Computed values

Ga4S2SeTe [P3m1], under uniaxial strain of -1% in the [1-100] direction by PET-OMAD-S+D3(BJ) (machine-learned potential) -> energy relative to the unstrained cell 0.568 meV/atom, uniaxial stress, positive in tension -0.836 GPa
Co3Fe4Pt [Im-3m] by EAM (force field) -> shear modulus (Hill average) 77.54 GPa, Young's modulus (Hill average) 208.1 GPa, elastic constant C11 264.3 GPa, elastic constant C12 196.8 GPa, elastic constant C44 133.8 GPa
6H-CSi by r2SCAN+D3(BJ) -> hole mass (harmonic mean over directions) 0.598 m_e; vs expt.: hole mass = 1 m_e (6H)
InTe-II, ε = -3% along [001], all other strain components zero by PBE+D3(BJ) -> density of states within about 0.2 eV of the Fermi level 0.456 states/eV per atom, mean Fermi velocity 9.841 10⁵ m/s, uniaxial stress, positive in tension -3.526 GPa
Sb2Se3 [Pnma], (100) biaxial strain, ε = -1% by PBE+D3(BJ) -> hole mass (harmonic mean over directions) 0.406 m_e, energy relative to the unstrained cell 1.423 meV/atom, mean in-plane stress, positive in tension -0.844 GPa
AlC2TaTi2 [P6_3/mmc], (0001) biaxial strain, ε = -2.4% by DFT (PBEsol) -> density of states within about 0.4 eV of the Fermi level 0.351 states/eV per atom, energy relative to the unstrained cell 18.79 meV/atom, mean in-plane stress, positive in tension -10.28 GPa
Fe6PtAg [P4/mmm] by PET-OMat-S (machine-learned potential) (remark: doubtful: it relaxed to a cell whose proportions differ from the given one's by over 8%; without LO-TO splitting) -> highest zone-center phonon frequency 257 cm-1
As2Mg4Se [P-6m2] by MACE-MPA-0 (machine-learned potential) (remark: without LO-TO splitting) -> highest zone-center phonon frequency 422 cm-1
Bi2CaO6Sn [R-3], (0001) biaxial strain, ε = -1.5% by DFT (PBE) -> energy relative to the unstrained cell 4.552 meV/atom, mean in-plane stress, positive in tension -3.042 GPa
S3Sb4SeTe2, two-dimensional crystal, ε_yy = +2.4%, other strain components zero, y in-plane and ⊥ shortest lattice vector by DFT (PBEsol) (remark: doubtful) -> electron affinity 4.73 eV
cubic BaO3Sn [Pm-3m], (110) biaxial strain, ε = -2.4% by PET-OMAD-S (machine-learned potential) (remark: without LO-TO splitting) -> highest zone-center phonon frequency 705 cm-1; vs expt.: BaO3Sn (cubic perovskite, Pm-3m): highest zone-centre phonon = 723 cm⁻¹ (single crystal, LO3 mode, flux-grown, far-IR spectroscopy)
HfSSe, sheet, +2.4% biaxial strain in its plane by DFT (PBEsol) (remark: doubtful) -> ionization energy 6.01 eV
SnGeSiS6 [Cc], -3% biaxial strain in the (001) plane, other dimensions held by DFT (r2SCAN) -> energy relative to the unstrained cell 9.260 meV/atom, mean in-plane stress, positive in tension -2.040 GPa
S7SeSn2V2 [P3m1] by r2SCAN+D3(BJ)-ATM -> largest spin moment on one atom 1.262 μB
w-BN, (10-10) biaxial strain, ε = +1.6% by PET-OMat-S (machine-learned potential) -> energy relative to the unstrained cell 8.923 meV/atom, mean in-plane stress, positive in tension 14.52 GPa
1T-HfSe2 [P-3m1], (0001) biaxial strain, ε = -0.8% by PET-OMAD-S+D3(BJ) (machine-learned potential) -> volume 22.2 Å³/atom
Al3PAsSb [P3m1] by DFT (r2SCAN) -> volume 24.1 Å³/atom
CuAl2-type CrSb2, moments aligned ferromagnetically by AM05 (remark: doubtful: it includes the strain energy of another functional's geometry) -> formation energy 0.12 eV/atom
rock-salt SSn by DFT (r2SCAN) -> shear modulus (Hill average) 33.33 GPa, Young's modulus (Hill average) 84.06 GPa, elastic constant C11 143.6 GPa, elastic constant C12 16.16 GPa, elastic constant C44 20.94 GPa, Poisson's ratio (Hill average) 0.261; vs expt.: SSn (Pnma): shear modulus = 23.1 GPa (at room temperature, from the speeds of sound, on a sintered polycrystal), Young's modulus = 39.6 GPa (ultrasonic pulse echo), Poisson's ratio = 0.37 (ultrasonic pulse echo)
GaTi2 [P6_3/mmc] by MACE-MPA-0 (machine-learned potential) -> volume 16.3 Å³/atom; vs expt.: volume = 16.15 Å³/atom (diffraction)
GeSb2S4, sheet by rev-vdW-DF2 -> lattice constant a 3.841 Å, mean distance to the nearest neighbour 2.656 Å, height between the outermost atoms 10.06 Å, shortest distance from Ge to its first shell of neighbours 2.510 Å, longest distance from Ge to its first shell of neighbours 2.510 Å
Ge3LaRh [I4mm], (110) biaxial strain, ε = -3% by DFT (PBEsol) -> volume 18.8 Å³/atom
N2NbTa [P-6] by LAK (remark: doubtful) -> density of states within about 0.4 eV of the Fermi level 0.113 states/eV per atom
rock-salt MgS [Fm-3m] by r2SCAN+D3(BJ)-ATM -> static dielectric constant 13.7; vs expt.: static permittivity = 11 (rock salt)
In3LiMn6Sb3 [P-6m2] by DFT (PBEsol) -> density of states within about 0.4 eV of the Fermi level 0.676 states/eV per atom, spin polarisation near the Fermi level -24.20 %, largest spin moment on one atom 2.307 μB
AlO4V [I-4m2] by DFT (PBEsol) (remark: doubtful) -> hole mass (harmonic mean over directions) 1.899 m_e
Al2AsSb [R3m] by DFT (LDA) -> density 4.114 g/cm³, mean distance to the nearest neighbour 2.496 Å, lattice constant a 4.148 Å, lattice constant c 20.37 Å, mean distance from the Al site to its 4 nearest neighbours 2.544 Å
MnTe2Zn [Cm], (010) biaxial strain, ε = +1.5% by MACE-MPA-0 (machine-learned potential) -> volume 32.0 Å³/atom
Ge3PtS2Se2 [Imm2] by DFT (PBE) -> volume 19.9 Å³/atom
Ge2Sb2SeTe4 [Cm], (010) biaxial strain, ε = -4.5% by DFT (PBEsol) -> volume 26.8 Å³/atom
CuIn5S4Se4 [Cmm2] by DFT (r2SCAN) -> lattice constant a 7.998 Å, lattice constant b 8.195 Å, lattice constant c 11.34 Å, density 4.833 g/cm³, mean distance to the nearest neighbour 2.462 Å, shortest distance from In to its first shell of neighbours 2.452 Å
Mg2STe [P3m1] by DFT (PBEsol) -> volume 27.5 Å³/atom